At the r2SCAN meta-GGA level, EuGeN2 [P3m1] (remark: doubtful) shows a density of states within about 0.2 eV of the Fermi level of 0.601 states/eV per atom and a spin polarisation near the Fermi level of 85.89 %.
According to r2SCAN meta-GGA, CrYGe3 [P63/mmc] (spin polarisation off) has a density of states within about 0.2 eV of the Fermi level of 0.608 states/eV per atom.
At the DFT (PBE) level, MoTi [Pm-3m] (in the unit cell of WMo) shows a density of states within about 0.2 eV of the Fermi level of 1.796 states/eV per atom, a mean Fermi velocity of 4.058 10⁵ m/s, a Drude plasma energy (mean over directions) of 8.277 eV and a resistivity times mean free path, ρλ (mean over directions) of 3.725 10⁻¹⁶ Ω m².
At the revPBE level, NbSiC2 [P63mc] shows a density of states within about 0.2 eV of the Fermi level of 0.419 states/eV per atom.
According to DFT (PBEsol), InCuPt2 [P4/mmm] (+2% strain applied along the [100] axis) has a density of states within about 0.2 eV of the Fermi level of 0.269 states/eV per atom.
According to PBE+D3(BJ), PtZrSe4 [P-3m1] (under biaxial strain of +1.6% in the (0001) plane, other dimensions fixed) has a density of states within about 0.2 eV of the Fermi level of 0.168 states/eV per atom, an energy relative to the unstrained cell of 5.656 meV/atom and a mean in-plane stress, positive in tension of 2.558 GPa.
According to AM05, NiV2 [Fm-3m] has a density of states within about 0.2 eV of the Fermi level of 1.781 states/eV per atom, a mean Fermi velocity of 2.459 10⁵ m/s, an elastic constant C11 of 197.4 GPa, an elastic constant C12 of 158.8 GPa and an elastic constant C44 of -20.27 GPa.
According to WC, CdY [Pm-3m] (in the unit cell of YZn) (remark: doubtful: the average over energy may be far from the value at the Fermi level itself, and can even change the other way) has a density of states within about 0.2 eV of the Fermi level of 1.318 states/eV per atom.
At the DFT (PBEsol) level, Ni3Sb [P63/mmc] (+1.5% (0001) biaxial strain) shows a density of states within about 0.2 eV of the Fermi level of 0.836 states/eV per atom, an energy relative to the unstrained cell of 4.850 meV/atom and a mean in-plane stress, positive in tension of 3.873 GPa.
At the DFT (PBE) level, manganese diboride [P6/mmm] (-3.6% (11-20) biaxial strain) (remark: not the ground state) shows a density of states within about 0.2 eV of the Fermi level of 0.305 states/eV per atom, a mean Fermi velocity of 5.108 10⁵ m/s, a spin polarisation near the Fermi level of -1.86 %, a largest spin moment on one atom of 1.566 μB, an energy relative to the unstrained cell of 36.55 meV/atom and a mean in-plane stress, positive in tension of -23.39 GPa. In the lab, unstrained MnB2 (P6/mmm) shows an ordered moment of 2.6 μB (powder, for Mn, neutron diffraction).
According to r2SCAN meta-GGA, InSnTe2 [P4/mmm] (-1% biaxial strain in the (001) plane) (remark: doubtful) has a density of states within about 0.2 eV of the Fermi level of 0.375 states/eV per atom.
According to DFT (PBE), Sn2Ag3Co3 [Pmm2] (+1% (100) biaxial strain) has a density of states within about 0.2 eV of the Fermi level of 1.022 states/eV per atom, a spin polarisation near the Fermi level of -66.63 %, an energy relative to the unstrained cell of 0.912 meV/atom and a mean in-plane stress, positive in tension of 0.982 GPa.
According to DFT (PBEsol), VTiGe2 [Pmmm] has a density of states within about 0.2 eV of the Fermi level of 0.712 states/eV per atom, a mean Fermi velocity of 3.744 10⁵ m/s, a shear modulus (Hill average) of 61.83 GPa, a Young's modulus (Hill average) of 162.2 GPa, a Poisson's ratio (Hill average) of 0.312 and a longitudinal speed of sound in a polycrystal of 5.731 km/s.
According to SCAN, Bi2RuFeO6 [C2/m] has a density of states within about 0.2 eV of the Fermi level of 0.303 states/eV per atom, a spin polarisation near the Fermi level of -90.32 % and a largest spin moment on one atom of 4.028 μB.
At the DFT-LDA level, In2Bi2Te3 [R-3m] (on the lattice of Al2Bi2Te3) shows a density of states within about 0.2 eV of the Fermi level of 0.362 states/eV per atom.
At the revPBE level, AlAg [Fd-3m] shows a density of states within about 0.2 eV of the Fermi level of 0.444 states/eV per atom and a mean Fermi velocity of 9.232 10⁵ m/s.
At the AM05 level, VHfO4 [Cmmm] (-1.5% (001) biaxial strain) shows a density of states within about 0.2 eV of the Fermi level of 0.558 states/eV per atom, a spin polarisation near the Fermi level of 99.99 % and a largest spin moment on one atom of 0.987 μB.
According to DFT-LDA, Ti2ZrHf2N5 [Imm2] (+1.6% (100) biaxial strain) has a density of states within about 0.2 eV of the Fermi level of 0.374 states/eV per atom, an energy relative to the unstrained cell of 9.946 meV/atom and a mean in-plane stress, positive in tension of 9.147 GPa.
According to DFT (PBEsol), Pd2PbO3 [Cmmm] (pressurized to 8 GPa) has a density of states within about 0.2 eV of the Fermi level of 0.698 states/eV per atom.
At the DFT-LDA level, PtGeNi2Si4 [Pm] (on the lattice of PtPdNi2Si4) shows a density of states within about 0.2 eV of the Fermi level of 0.426 states/eV per atom.
According to DFT-LDA, ReWSe4 [P-6m2] has a density of states within about 0.2 eV of the Fermi level of 0.629 states/eV per atom and a largest spin moment on one atom of 0.000 μB.
At the DFT (PBEsol) level, NiPtSi2 [Pmn21] (+4.5% (010) biaxial strain) shows a density of states within about 0.2 eV of the Fermi level of 0.416 states/eV per atom, an energy relative to the unstrained cell of 39.94 meV/atom and a mean in-plane stress, positive in tension of 9.123 GPa.
At the SCAN level, SnNbMoSe6 [P3m1] (at 8 GPa) shows a density of states within about 0.2 eV of the Fermi level of 0.355 states/eV per atom.
At the r2SCAN meta-GGA level, Ge2Si5C [Pmm2] (+5.4% shear strain between [010] and [001]) shows a density of states within about 0.2 eV of the Fermi level of 0.038 states/eV per atom.
At the DFT (PBEsol) level, RuNb [P4/mmm] (pressurized to 15 GPa) (remark: doubtful: the average over energy may be far from the value at the Fermi level itself, and can even change the other way) shows a density of states within about 0.2 eV of the Fermi level of 1.098 states/eV per atom.
According to DFT (PBEsol), Fe3TiO6 [R3] has a density of states within about 0.2 eV of the Fermi level of 0.560 states/eV per atom, a spin polarisation near the Fermi level of -88.62 % and a largest spin moment on one atom of 3.682 μB.
At the PBE+rVV10L level, Li4CaCdGe2 [R-3m] shows a density of states within about 0.2 eV of the Fermi level of 0.230 states/eV per atom.
At the r2SCAN+rVV10 level, NbTa2N3 [P-6] (-0.5% (10-10) biaxial strain) (remark: doubtful) shows a density of states within about 0.2 eV of the Fermi level of 0.091 states/eV per atom.
According to DFT (PBE), Hf3CN [R3m] has a density of states within about 0.2 eV of the Fermi level of 0.598 states/eV per atom.
According to PBE+D3(BJ), VPtTe4 [P2/m] (-1.5% biaxial strain in the (100) plane) has a density of states within about 0.2 eV of the Fermi level of 0.536 states/eV per atom, a spin polarisation near the Fermi level of 41.83 %, a largest spin moment on one atom of 1.528 μB, an energy relative to the unstrained cell of 3.351 meV/atom and a mean in-plane stress, positive in tension of -1.423 GPa.
According to RPBE, SnSiGe2 [P-4m2] has a density of states within about 0.2 eV of the Fermi level of 0.021 states/eV per atom.
According to rSCAN, WPbSe4 [P2/m] has a density of states within about 0.2 eV of the Fermi level of 0.328 states/eV per atom.